Calculated properties

hexagonal ZrP (P63/mmc) / DFT (LDA) / mean atomic volume: 18 Å^3/atom [expt.: ZrP (Fm-3m): volume 18.30 Å³/atom (diffraction)]
C3BrN (P21/m) / PBEsol+D3 / G_VRH: 11.61 GPa / polycrystalline Young's modulus (Hill): 29.83 GPa / Voigt-Reuss-Hill Poisson ratio ν_VRH: 0.284
Ta-Pt compound TaPt2 (Immm, no. 71), at 12 GPa / r2SCAN-L / mean atomic volume: 15 Å^3/atom [expt.: TaPt2 (Cmcm) at ambient pressure: volume 15.90 Å³/atom (diffraction)]
YOs (P63/mmc) / MACE-MPA-0 (machine-learned potential) / ΔHf: -0.1 eV/atom
rubidium sodium copper oxide RbNa2CuO2 (I4mm, no. 107) / DFT-PBEsol / electron effective mass m*: 0.62 mₑ
calcium cadmium selenide Ca2CdSe3 (Immm, no. 71) / vdW-DF3-opt2 / lowest optical phonon frequency at Γ (imaginary shown as negative): -62.24 1/cm
Ga4BAs5 (R3m, no. 160), +0.5% uniaxial strain along [11-20] / DFT-r2SCAN / mean atomic volume: 21 Å^3/atom
yttrium aluminum nitride Y3AlN (Pm-3m, no. 221), +0.8% biaxial strain in the (111) plane / BLYP / mean density of states in a window of roughly ±0.2 eV centred on EF: 0.431 states/eV per atom / total energy per atom referenced to zero strain: 1.609 meV per atom / mean in-plane stress (negative in compression): 1.355 GPa
Rb2Ge2SbBi (Cm, no. 8) / DFT-HSE06 / mean atomic volume: 35 Å^3/atom
Nb-Zn compound NbZn2 (Immm, no. 71), on the lattice of NbPd2 / HSE03 / mean density of states in a window of roughly ±0.2 eV centred on EF: 0.926 states/eV per atom / Fermi-surface average of vF: 3.141 10⁵ m/s
beryllium copper bromide BeCu2Br4 (I-42m, no. 121) / GFN1-xTB (tight binding) / electron effective mass m*: 0.30 mₑ
Ir4GeSi (P4/mmm) / DFT-HSE06 / computed E_gap: 0.0 eV